Q: What does PET-OMat-S (machine-learned potential) give for AlMoRu2 in Fm-3m?
A: The volume is 14 Å³ per atom.

Task: estimate the MACE-MPA-0 (machine-learned potential) result for BNiPb2Ti5 in Amm2.
Answer: volume 17 Å³ per atom

Q: What does GGA-PBE give for ReW3 in Pm-3n?
A: The volume is 16 Å³ per atom.

Q: What does r²SCAN+D3(BJ) give for Nb3S3Se4TeW in Cm?
A: The volume is 21 Å³ per atom.

Q: What does DFT-LDA give for SnF4 in I4/mmm?
A: The volume is 12 Å³ per atom.
As measured, it has a volume of 13.01 Å³/atom (diffraction).

Q: What does PET-OMat-S+D3(BJ) (machine-learned potential) give for PtS2 in P-3m1?
A: The volume is 17 Å³ per atom.
In the lab, it shows a volume of 18.26 Å³/atom (diffraction).

Q: What does PET-OMat-S (machine-learned potential) give for Mn3FeCo4B4 in Amm2?
A: The volume is 9 Å³ per atom.

Task: estimate the PET-MAD-S 1.6 (machine-learned potential) result for Hg3Se5TeZn3 in P31m.
Answer: volume 27 Å³ per atom

Task: estimate the rigid-ion Morse (force field) result for geikielite (MgTiO3) in R-3.
Answer: volume 11 Å³ per atom
As measured, MgTiO3 (R-3) has a volume of 10.25 Å³/atom (diffraction).

Q: What does GGA-PBE give for Co3FeNi3Pd5 in P31m?
A: The volume is 13 Å³ per atom.

Task: estimate the PET-OMat-S (machine-learned potential) result for Ca2MoO8W in I-4.
Answer: volume 14 Å³ per atom

Task: estimate the PET-OMat-S (machine-learned potential) result for IrLaSi3 in I4mm.
Answer: volume 18 Å³ per atom
When IrLaSi3 (I4mm) is measured, the volume is 17.99 Å³/atom (diffraction).

Q: What does r²SCAN+D3(BJ) give for WMoSe4 in Pmma?
A: The volume is 21 Å³ per atom.

Q: What does PET-OMat-S (machine-learned potential) give for HfScSi in P63/mmc?
A: The volume is 19 Å³ per atom.

Task: estimate the GGA-PBEsol result for BrCl3H8Li4O4 in Pm.
Answer: volume 11 Å³ per atom

Task: estimate the DFT-LDA result for CaF2 in P42/mnm.
Answer: volume 15 Å³ per atom
As measured, CaF2 (Fm-3m) has a volume of 13.58 Å³/atom (diffraction).

Q: What does SevenNet-0+D3(BJ) (machine-learned potential) give for BiSbSe2Te in R-3m?
A: The volume is 29 Å³ per atom.

Q: What does MACE-MPA-0 (machine-learned potential) give for HfNTi in Cmmm?
A: The volume is 14 Å³ per atom.

Q: What does GGA-PBEsol give for rocksalt CdO?
A: The volume is 13 Å³ per atom.
Experimentally, CdO (Fm-3m) has a volume of 12.94 Å³/atom (diffraction).

Task: estimate the r²SCAN result for ordered Hg0.5Zn0.5S in R3m.
Answer: volume 23 Å³ per atom

Task: estimate the GGA-PBEsol result for O8Si3Zr in P2/m.
Answer: volume 9 Å³ per atom

Q: What does PET-OMat-S (machine-learned potential) give for Ta5NbW6 in Cm?
A: The volume is 17 Å³ per atom.

Q: What does MACE-MPA-0+D3(BJ) (machine-learned potential) give for GeHfN2O in Cm?
A: The volume is 15 Å³ per atom.

Q: What does PET-OMat-S (machine-learned potential) give for enargite-type Cu3PS4?
A: The volume is 17 Å³ per atom.
Measurements on it find a volume of 17.52 Å³/atom (diffraction).